Computed values

cobalt nickel silicide (Co3Ni2Si10) (space group I4/mmm); PBE; volume per atom: 12.9 Å³/atom
SSeSn (space group P3m1), with the lattice vectors of ZrSSe; PBE+D3(BJ); elastic modulus C33: 42.30 GPa; elastic modulus C44: 12.38 GPa
Li-Mg compound LiMg (space group P-6m2); MEAM (force field); lowest q = 0 optical phonon frequency ν_opt (minus sign if imaginary): 100.8 1/cm
LiO4RbS (space group P63); PBE; VRH shear modulus G: 18.29 GPa; modulus of elasticity (Hill average): 46.52 GPa; elastic modulus C11: 53.00 GPa; elastic modulus C12: 24.27 GPa; elastic modulus C13: 21.11 GPa
MgSiO3 (space group R32); PBE; theoretical lowest direct band-gap energy E_dir: 5.167 eV; vs measured: MgSiO3 (enstatite, Pbca): band gap 8.8 eV (300 K, normal-incidence specular reflectance)
lithium indium sulfide (LiInS2) (space group P3m1); PBE; theoretical energy gap: 0.65 eV; vs measured: LiInS2 (Pna21): band gap 3.59 eV (298 K)
AsGa3P2 (space group P3m1); PBEsol; a-axis length: 3.896 Å; lattice constant c: 9.543 Å; ρ_calc: 4.580 g/cc; nearest-neighbor distance averaged over all atoms: 2.367 Å; smallest first-neighbour distance of gallium: 2.351 Å; longest center-to-vertex distance in the Ga coordination polyhedron: 2.445 Å
layered CrLiO2 (space group R-3m); PBEsol (remark: not the ground state); volume per atom: 8.7 Å³/atom; vs measured: volume 8.76 Å³/atom (diffraction)
ordered Mg0.8Zn0.2Se (space group I4/m); HSE06@PBE; theoretical energy gap: 1.78 eV
ordered ZnS0.875Se0.125 (space group P3m1), 20 GPa; mBJ; electron band mass: 0.51 m0
Cd2ZnSSe2 (space group Cm); r²SCAN; smallest first-neighbour distance of sulfur: 2.381 Å; longest center-to-vertex distance in the S coordination polyhedron: 2.567 Å
SSeW (space group P-6m2); PBE+D3(BJ); volume per atom: 18.5 Å³/atom